Computed values

Calculations on titanium monoaluminide (TiAl) (space group P$\bar{6}$m2, #187) (superlattice period 3 + 3) with PBEsol yield a volume of 16.4 Å³ per atom.
Calculations on cubic perovskite caesium calcium fluoride (space group Pm$\bar{3}$m, #221) with PBEsol yield a Poisson's ratio (Hill average) of 0.269, a longitudinal speed of sound in a polycrystal of 4.676 km/s, a transverse speed of sound in a polycrystal of 2.631 km/s and an elastic Debye temperature of 331.8 K.
Calculations on rock-salt indium(II) telluride ((111) biaxial strain, ε = -2%) with r2SCAN yield a resistivity from phonons at 300 K (in the basal plane) of 23.15 μΩ cm, a resistivity from phonons at 300 K (along c) of 21.52 μΩ cm, an electron-phonon coupling constant λ of 0.761 and an electrons' mean free path at 300 K of 5.715 nm. When unstrained InTe (Fm-3m) is measured, the electron–phonon coupling constant is 0.78 (polycrystal, by McMillan's formula, McMillan equation from Tc and calorimetric Debye temperature).
Calculations on CdZn$_{2}$Te$_{3}$ (space group I$\bar{4}$m2, #119) with HSE06@PBE yield a theoretical smallest direct gap of 1.859 eV.
Calculations on LuTiRu$_{2}$ (space group Fm$\bar{3}$m, #225) with rSCAN (remark: doubtful: it includes the strain energy of another functional's geometry) yield a formation energy of -0.57 eV per atom.
Calculations on Nowotny–Juza LiMgAs with HSE06 yield a theoretical smallest direct gap of 2.537 eV.
With r2SCAN, we obtain for WTaNb$_{2}$C$_{4}$ (space group P4/mmm, #123) a lowest optical phonon at the zone centre (negative if imaginary) of 117.1 cm⁻¹.
With Tersoff (force field), we obtain for zinc-blende Si$_{0.5}$Ge$_{0.5}$ (space group F$\bar{4}$3m, #216) ((001) biaxial strain, ε = -0.8%) (remark: without LO-TO splitting) a highest zone-center phonon frequency of 454 cm⁻¹. In the lab, Si0.5Ge0.5 (diamond-type random alloy, Fd-3m) shows a highest zone-centre phonon of 490 cm⁻¹ (film, 300 K, Raman scattering).
With LDA, we obtain for BGaP2 (space group P-4m2) an elastic constant C33 of 238.2 GPa, an elastic constant C44 of 105.2 GPa, a Poisson's ratio (Hill average) of 0.214, a Vickers hardness (empirical estimate) of 13.17 GPa, a longitudinal speed of sound in a polycrystal of 7.830 km/s and a transverse speed of sound in a polycrystal of 4.722 km/s.
Calculations on α-calcium metal ((001) biaxial strain, ε = -4.5%) with PBEsol (remark: doubtful) yield a resistivity at 300 K of 13.5 μΩ cm. When unstrained Ca (Fm-3m) is measured, the resistivity is 3.5 μΩ cm (293 K).
With PBE, we obtain for WSiAs (space group P4/nmm, #129) (remark: without LO-TO splitting) a highest zone-center phonon frequency of 437 cm⁻¹.
Calculations on caesium auride (CsAu) (space group Pm$\bar{3}$m, #221) (at a pressure of 4.5 GPa) with PBE0 yield a theoretical smallest direct gap of 1.590 eV.